First-principles data

HfTa2NbN4 (No. 187), Zr atom occupying a Hf lattice site, site fraction 1/4 / AM05 / density of states within about 0.4 eV of the Fermi level 0.234 states/eV per atom
SnSi5C6 (P3m1), neutral Sn vacancy, 48-atom cell / PBEsol (remark: doubtful: the moment doesn't fit the electron count, so bands are partly filled on this k-mesh) / net spin moment of the cell 1.028 μB / largest spin moment on one atom 0.335 μB
ZrTaIr2Si2(100) (No. 31), 5.8 Å thick film / PBEsol / computed band gap 0.00 eV
Ge2SiN4 (No. 122), Ga atom occupying a Ge lattice site, site fraction 1/8 / HSE06 / computed widest gap near the Fermi level 3.585 eV / computed gap between filled and empty levels 0.000 eV / net spin moment of the cell 1 μB / largest spin moment on one atom 0.153 μB
HfZr4C2N3 (No. 8), P atom occupying a C lattice site (next to 2 Hf and 4 Zr), site fraction 1/6 / PBE / lattice constant a 10.96 Å / lattice constant b 3.309 Å / lattice constant c 8.103 Å / mean distance from the doped site to its 6 nearest neighbours 2.473 Å / change in volume per atom 2.877 %
Ca2NH(11-20) (No. 164), 10.4 Å thick film / LDA (remark: doubtful: it includes the strain energy of another functional's geometry) / surface energy 1.12 J/m²
Ti4Si3Ge (Fmmm), Sc substituting for Ti (site 2 of 2), 1 in 16 / PBEsol / density of states within about 0.4 eV of the Fermi level 0.618 states/eV per atom
rock-salt CaS(110) (No. 225), 10.0 Å thick film / PET-OMAD-S (machine-learned potential) / surface energy 1.01 J/m²
antifluorite K2Se (Fm-3m) / PET-OMat-S+D3(BJ) (machine-learned potential) / bulk modulus 20 GPa
Sc6MgCdC2 (No. 225), Sn atom occupying a Mg lattice site, site fraction 1/4 / PBE (remark: doubtful) / density of states within about 0.4 eV of the Fermi level 0.829 states/eV per atom
ordered Sn0.375Si0.625 (No. 215) / PBEsol / bulk modulus 68 GPa
AlCu (No. 166), Ga atom occupying an Al lattice site, site fraction 1/16 / PBEsol / substitution energy 0.16 eV
HfSnS4(110) (No. 74), 5.2 Å thick film / HSE06@PBE / computed band gap 2.12 eV
ordered SnS0.5Se0.5(11-20) (No. 166), 8.4 Å thick film / PBE / mean distance to the nearest neighbour 2.694 Å / distance between the film's outermost nuclei 6.622 Å / shortest distance between two atoms 2.653 Å
GaAlO3 (No. 161) / HSE06@PBE / computed widest gap near the Fermi level 5.687 eV / computed gap between filled and empty levels 5.687 eV [experiment: GaAlO3 (alloy, R-3c): band gap 6.45 eV (film, XPS energy-loss onset)]
TiGeSi (F222), (110) surface, 8.4 Å film / LDA / density of states within about 0.2 eV of the Fermi level 0.585 states/eV per atom